Ir (R-3m, rhombohedral), (0001) facet, thickness t = 13.3 Å
functional: SG4
work function: 5.4 eV
lab value: Ir (Fm-3m): work function 5.3 eV (clean surface in vacuum)

Zr2Pt2AlBi (I-42d, tetragonal), (110) facet, thickness t = 8.9 Å
functional: optB88-vdW
remark: doubtful: it includes the strain energy of another functional's geometry
surface energy: 1.8 J/m2

TiAgZnIn (P4mm, tetragonal), (110) facet, thickness t = 8.4 Å
functional: r2SCAN+SOC
density of states within about 0.2 eV of the Fermi level: 0.660 states/eV per atom

Ru4Cu3O12 (Im-3, cubic)
functional: r2SCAN+rVV10
density of states within about 0.4 eV of the Fermi level: 0.653 states/eV per atom

BaZnCl4 (Pbcn, orthorhombic)
functional: r2SCAN
volume: 29 Å³/atom
lab value: volume 28.37 Å³/atom (diffraction)

Ba2CaMgGe2 (Pmc21)
functional: HSE06
energy of mixing from BaCaGe and BaMgGe in the Pnma structure: 11.97 meV/atom

KLiRhF6 (P312, trigonal), (11-20) facet, thickness t = 7.8 Å
functional: r2SCAN
electron affinity: 7.1 eV

In5Ga2As3Sb4 (Cm, monoclinic)
functional: HSE06
computed gap between filled and empty levels: 0.027 eV